1. diamond cubic silicon (space group Fd-3m): PW91 calculated band gap 0.6 eV; vs measured: band gap = 1.12 eV (diamond cubic, 300 K, absorptance spectroscopy with Tauc analysis)
2. C15 Co₂Ta, Pt_Co defect, 1 in 16: DFT (LDA) near-Fermi-level density of states (DOS, window half-width ≈ 0.4 eV) 1.453 states/eV per atom, spin polarization near EF -4.83 %, total spin magnetic moment of the cell 2.245 Bohr magnetons, largest on-site spin moment 0.166 Bohr magnetons
3. TiSi₄C₅ (space group Imm2): PBEsol0 calculated band gap 2.8 eV
4. Al₃PAs₂ (space group P3m1), neutral Oᵢ defect, 36-atom cell: DFT (LDA) maximum change in position of a host atom 0.510 angstrom
5. Sn₃Hf₃N₈ (space group R-3m), Sb_Sn defect (6-fold site), 1 in 6: DFT-PBEsol lattice parameter a 6.371 angstrom, lattice parameter c 15.74 angstrom, average distance from the dopant site to its 6 nearest neighbors 2.154 angstrom, relative change in volume per atom 0.321 %
6. TiHf₂CN₂ (space group I4/mmm), neutral V_C defect, 30-atom cell: DFT-PBE average displacement of first-nearest-neighbor atoms away from the defect site 0.101 angstrom, maximum change in position of a host atom 0.134 angstrom
7. pyrite-type iron ditelluride (space group Pa-3): DFT-PBEsol (remark: doubtful: it includes the strain energy of another functional's geometry) formation energy per atom -0.2 eV/atom; vs measured: FeTe2 (Pnnm): formation enthalpy = -17.2 kcal/mol, or -0.249 eV/atom (298 K)
8. tetragonal barium tetrafluorostannate: PET-MAD-S 1.6+D3(BJ) (machine-learned potential) formation energy per atom -3.4 eV/atom
9. Zn₃Mg₃S₅Se (space group P3m1), neutral V_Se defect, 48-atom cell: PBE0 calculated largest energy gap near the Fermi level 2.891 eV, calculated highest occupied to lowest unoccupied eigenvalue gap 2.891 eV
10. titanium monosilicide (010) (space group Cmmm), 12.4 Å film: DFT-PBE near-Fermi-level density of states (DOS, window half-width ≈ 0.2 eV) 0.665 states/eV per atom
11. Ba₅P₄ (100) (space group Pnma), 8.3 Å film: hybrid DFT (HSE06) valence band maximum below the vacuum level 2.4 eV
12. cubic rubidium zinc fluoride: HSE06@PBE calculated largest energy gap near the Fermi level 6.271 eV, calculated highest occupied to lowest unoccupied eigenvalue gap 6.271 eV
13. face-centered cubic lithium: DFT (LDA) bulk modulus B 15 GPa; vs measured: Li (phase not stated): bulk modulus = 12 GPa (195 K, cubic, from single-crystal elastic constants)
14. TaHf₃C₄ (space group P4/mmm): PET-OMAD-S (machine-learned potential) average volume per atom 12 A^3/atom
15. Ni₂GeSi (space group Pmc2₁): DFT-PBE lattice parameter a 3.452 angstrom, b-axis length 5.729 angstrom, lattice parameter c 5.250 angstrom, mass per unit volume 6.977 g/cc, nearest-neighbor distance averaged over all atoms 2.317 angstrom, shortest interatomic distance 2.289 angstrom
16. K2TaNbO6 (space group R3m): MACE-MPA-0 (machine-learned potential) energy of mixing ΔE_mix (reference states: KNbO₃ and KTaO₃, both in space group R3m) 0.857 meV atom⁻¹
17. lead sulfide (10-10) (space group P6₃mc), 14.2 Å film: DFT (r2SCAN) (remark: doubtful: it includes the strain energy of another functional's geometry) γ_surf 0.4 J/m2
18. Al₅AsP₂Sb₂ (space group P1): HSE06@PBE calculated band gap 1.8 eV
19. AlInS₃ (10-10) (space group R-3), 7.3 Å film: HSE06@PBE calculated smallest direct gap 2.426 eV
20. pyrite-type nickel disulfide (001) (space group Pa-3), 11.0 Å film: DFT-PBEsol nearest-neighbor distance averaged over all atoms 2.154 angstrom, film thickness (nucleus to nucleus) 9.626 angstrom, shortest interatomic distance 2.081 angstrom
21. cubic perovskite barium stannate: optB86b-vdW Voigt–Reuss–Hill shear modulus 95.65 GPa, polycrystalline Young's modulus (Hill) 235.4 GPa, C11 275.7 GPa, C12 80.67 GPa, C44 94.43 GPa, ν (Hill average) 0.231; vs measured: shear modulus = 99.9 GPa (polycrystal, 95% dense, ultrasonic pulse-echo), Young's modulus = 244 GPa (powder, ultrasonic pulse-echo), Poisson's ratio = 0.221 (polycrystal, 95% dense, ultrasonic pulse-echo)
22. GaAlIn₂As₃Sb (space group Pmm2): DFT-PBEsol average distance from Al to its 4 nearest neighbors 2.498 angstrom
23. Pb₂SnSe₂Te (space group Immm): hybrid DFT (HSE06) (remark: doubtful: the step to a band edge, which was taken from another method's bands, may not hold here) calculated band gap 0.0 eV
24. ferroelectric orthorhombic hafnium oxide (100), 10.5 Å film: HSE06@PBE calculated band gap 5.9 eV; vs measured: bulk HfO2 (phase not stated): band gap = 5.9 eV